DFT results

Measurements on Pt3Fe (disordered, Fm-3m) find a saturation moment per atom of 1 μB (disordered by plastic deformation, 24.9 at.% Fe). We ran PBEsol on L12 Pt3Fe [Pm-3m] and found that its magnetic moment is 1.1 μ_B/atom.

Experimentally, Ta2O5 (Pmmm) has a volume of 12.73 Å³/atom (diffraction). We ran CHGNet 0.3.0+D3(BJ) (machine-learned potential) on orthorhombic tantalum pentoxide [Pmmn] and found that its cell volume per atom is 14 Å3/atom.

When tetragonal Ge2SnTiO6 [P4/mmm] is calculated with SevenNet-0 (machine-learned potential), the formation energy is -1.5 eV atom⁻¹.

We ran rSCAN on hexagonal Pt6TiSi2 [P-6] (-2% biaxial strain in the (0001) plane) and found that its electronic density of states near the Fermi level (within about 0.2 eV) is 0.208 states/eV per atom, its energy relative to the unstrained structure is 7.787 meV atom⁻¹ and its direction-averaged in-plane stress σip (positive for tension) is -4.181 GPa.

We ran rev-vdW-DF2 on trigonal ZnPbSSe [P3m1] and found that its calculated minimum direct energy gap is 1.477 eV.

When an atomically thin sheet of MoReS3Se is calculated with r²SCAN (remark: doubtful), the work function Φ is 4.7 eV.

When orthorhombic WMoO5 [Amm2] (-1% biaxial strain in the (100) plane) is calculated with MACE-MPA-0 (machine-learned potential), the energy relative to the unstrained structure is 3.334 meV atom⁻¹ and the direction-averaged in-plane stress σip (positive for tension) is -3.812 GPa.

When SiGe [Cm] (+2% biaxial strain in the (001) plane) is calculated with GFN1-xTB (tight binding), the energy relative to the unstrained structure is 8.544 meV atom⁻¹ and the direction-averaged in-plane stress σip (positive for tension) is 2.861 GPa.

When trigonal ordered HgS0.5Se0.5 [P3m1] is calculated with PBEsol, the cell volume per atom is 27 Å3/atom.

When rhombohedral La2PbTiO6 [R-3] is calculated with r2SCAN+rVV10 (remark: without LO-TO splitting), the ω_max(Γ) is 661 cm-1.

We ran LDA on MgScLuO4 [I4mm] and found that its formation energy is -3.3 eV atom⁻¹.

When Zn2SnGeO6 [R3] (+2% biaxial strain in the (0001) plane, other dimensions held) is calculated with PBE, the average nearest-neighbor distance is 1.991 Å, the shortest Zn nearest-neighbour distance is 2.015 Å and the longest Zn–X distance (X = first-shell neighbor) is 2.314 Å.